Calculated properties

HSE06+D3 run on Cs₃Li₂CuTe₃ (Cmme, No. 67) finished: net magnetic moment μ = 0.00 Bohr magnetons per atom
r2SCAN+rVV10 run on CaLa₃N (Pm3̄m, No. 221) finished: net magnetic moment μ = 0.00 Bohr magnetons per atom
r2SCAN run on Mn₂Ni₃Ga (P6₃/mmc, No. 194) finished: net magnetic moment μ = 0.00 Bohr magnetons per atom
r2SCAN run on Ta₄Rh₉Pt₇ (Pm, No. 6) finished: net magnetic moment μ = 0.14 Bohr magnetons per atom
PBEsol run on Cs₃Sc₈Th₃Se₁₆ (P3m1, No. 156) finished: net magnetic moment μ = 0.00 Bohr magnetons per atom
r2SCAN run on La4Zn2TaVO12 (P-1) (remark: the magnetic order is undecided) finished: net magnetic moment μ = 0.10 Bohr magnetons per atom
r2SCAN run on Ca₂V₂O₇ (P1̄, No. 2) finished: net magnetic moment μ = 0.00 Bohr magnetons per atom
r2SCAN run on Lu₃Au₃Sb₄ (P6₃mc, No. 186) finished: net magnetic moment μ = 0.00 Bohr magnetons per atom
r2SCAN run on Na2SrGeSb2(PO4)6 (C2/m) finished: net magnetic moment μ = 0.00 Bohr magnetons per atom
r2SCAN run on FeB2 (R-3m) finished: net magnetic moment μ = 0.00 Bohr magnetons per atom
r2SCAN+U+rVV10 run on trippkeite CuAs₂O₄ finished: net magnetic moment μ = 0.14 Bohr magnetons per atom [measured: saturation moment per atom 0.15 μB (tetragonal trippkeite (schafarzikite type), 1.85 K, SQUID magnetization)]
optB86b-vdW run on Cs2Li4O3 (I4/mmm) finished: net magnetic moment μ = 0.00 Bohr magnetons per atom